With PET-OMat-S (machine-learned potential), we obtain for FeN (iron mononitride) (I4/mmm, no. 139) a volume of 8.2 Å³ per atom. In the lab, FeN (F-43m) shows a volume of 9.99 Å³/atom (diffraction).
With MACE-MPA-0 (machine-learned potential), we obtain for Hf₂LuKO₆ (Pmm2, no. 25) (remark: without LO-TO splitting) a highest zone-center phonon frequency of 746 cm⁻¹.
Calculations on MgO (magnesium oxide) (Fm-3m, no. 225) (+4.5% biaxial strain in the (111) plane, other dimensions held) with HSE06@PBE yield a calculated smallest direct gap of 5.416 eV. In the lab, unstrained MgO (magnesia, Fm-3m) shows a band gap of 7.8 eV.
Calculations on Fe3Ag3Ga2 (Pmmm) with DFT (PBE) yield a lattice constant a of 3.934 Å, a lattice constant b of 4.008 Å, a lattice constant c of 7.561 Å, a density of 8.783 g/cm³, a mean distance to the nearest neighbour of 2.661 Å and a shortest distance from Ga to its first shell of neighbours of 2.608 Å.
Calculations on CuSe3 (P4/mmm) with PET-OMAD-S (machine-learned potential) yield a bulk modulus of 35 GPa.
With RPBE, we obtain for PtPdNiSi (Pmc21) a formation energy of -0.31 eV per atom.
Calculations on GeTiO₃ (Amm2, no. 38) with r2SCANh yield a calculated smallest direct gap of 3.355 eV.
Calculations on RbZn2BO3F2 (R32) with PBEsol+D3 yield a calculated band gap of 3.46 eV.
Calculations on half-Heusler CuMgSb with PW91 yield a calculated band gap of 0.00 eV.
With RPBE, we obtain for Ta2NbCN2 (Pm) (+3% biaxial strain in the (100) plane) a density of states within about 0.2 eV of the Fermi level of 0.252 states/eV per atom.
Calculations on CaSi6 (Cmcm) (on the lattice of BaSi6) with DFT-LDA yield a mean distance to the nearest neighbour of 2.500 Å and a mean distance from the Ca site to its 18 nearest neighbours of 3.399 Å.
With DFT (PBE), we obtain for a nanosheet of ordered MoS₁.₅Se₀.₅ (remark: doubtful) an electron affinity of 4.35 eV.
Calculations on Al₂CrMn (Fm-3m, no. 225) with DFT-LDA yield a density of 5.352 g/cm³, a mean distance to the nearest neighbour of 2.531 Å, a lattice constant a of 5.845 Å and a mean distance from the Al site to its 8 nearest neighbours of 2.531 Å.
With DFT (PBEsol), we obtain for PtTiSi₂ (Pmmm, no. 47) (-2.4% uniaxial strain along [010]) a volume of 14.0 Å³ per atom.
Calculations on Hf3ZrSe8 (P-42m) with DFT (PBEsol) (remark: doubtful) yield a hole mass (harmonic mean over directions) of 0.643 m_e.
Calculations on tetradymite-type Sb₂SeTe₂ (+0.8% biaxial strain in the (0001) plane) with PBE+D3(BJ) yield a strain normal to the (0001) plane of -0.896 %.
With MACE-MPA-0 (machine-learned potential), we obtain for NiCo₅Ir₂ (C2/m, no. 12) (+0.8% uniaxial strain along [100]) a volume of 12.1 Å³ per atom.
With MACE-MPA-0 (machine-learned potential), we obtain for half-Heusler NiTiSi a formation energy of -0.71 eV per atom.
Calculations on LiCo2O3 (C2/c) with MACE-MPA-0 (machine-learned potential) yield a shear modulus (Hill average) of 65.72 GPa, a Young's modulus (Hill average) of 162.1 GPa, a Poisson's ratio (Hill average) of 0.233, a longitudinal speed of sound in a polycrystal of 6.038 km/s, a transverse speed of sound in a polycrystal of 3.562 km/s and an elastic Debye temperature of 560.1 K.
With r2SCAN+D3(BJ), we obtain for ordered MoS₀.₅SeTe₀.₅ (Cm, no. 8) a hole mass (harmonic mean over directions) of 1.052 m_e.
Calculations on MgGeO₃ (magnesium metagermanate) (P4mm, no. 99) (at 0.5 GPa) with revPBE+D3(BJ) yield a volume of 11.3 Å³ per atom. In the lab, MgGeO3 (C2/c) at ambient pressure shows a volume of 10.88 Å³/atom (293 K, diffraction).
With DFT-LDA, we obtain for VN (vanadium nitride) (P6₃mc, no. 186) (remark: doubtful: it includes the strain energy of another functional's geometry) a formation energy of -1.20 eV per atom. Measurements on VN (face centred cubic, Fm-3m) find a formation enthalpy of -218 kJ/mol, or -1.13 eV/atom.
Calculations on ZrVCSn (P3m1, no. 156) with PET-OMat-S (machine-learned potential) yield a volume of 19.5 Å³ per atom.
With DFT (PBEsol), we obtain for Cr₄BiLiO₈ (Imm2, no. 44) a formation energy of -1.86 eV per atom.
With rigid-ion Morse (force field), we obtain for Zr₃SiO₈ (P-43m, no. 215) (+3.6% uniaxial strain along [110], other dimensions held) an energy relative to the unstrained cell of 13.66 meV/atom and a uniaxial stress, positive in tension of 10.63 GPa.
With WC, we obtain for Ga₃V (Pm-3n, no. 223) (at 20 GPa) (remark: not the ground state) a density of states within about 0.2 eV of the Fermi level of 0.782 states/eV per atom, a spin polarisation near the Fermi level of 58.96 % and a largest spin moment on one atom of 0.418 μB.
Calculations on Mg2SiO4 (P-3m1) (started as C2/m) with SevenNet-l3i5 (machine-learned potential) yield a formation energy of -2.60 eV per atom. Experimentally, Mg2SiO4 (Pnma) has a formation enthalpy of -2174 kJ/mol (298 K).
Calculations on SrZrSi2 (Amm2) with DFT (PBEsol) (remark: without LO-TO splitting) yield a highest zone-center phonon frequency of 385 cm⁻¹.
With DFT (PBE), we obtain for Cu₃Pd (Pm-3m, no. 221) (on the lattice of PdAu3) a density of states within about 0.2 eV of the Fermi level of 0.378 states/eV per atom and a mean Fermi velocity of 7.411 10⁵ m/s.
With PET-OMat-S (machine-learned potential), we obtain for Pt2AuAg (P2/m) (+1.5% biaxial strain in the (001) plane) a volume of 16.8 Å³ per atom.
Calculations on ordered Ba₀.₅Ca₀.₅RuO₃ (P4/mmm, no. 123) (at 10 GPa) with r2SCAN meta-GGA yield a density of states within about 0.2 eV of the Fermi level of 0.230 states/eV per atom, a spin polarisation near the Fermi level of -67.96 % and a largest spin moment on one atom of 1.416 μB.
Calculations on GaLaAs (I-4m2, no. 119) (-2% biaxial strain in the (100) plane) with PET-OMat-S (machine-learned potential) yield an energy relative to the unstrained cell of 5.825 meV/atom and a mean in-plane stress, positive in tension of -1.823 GPa.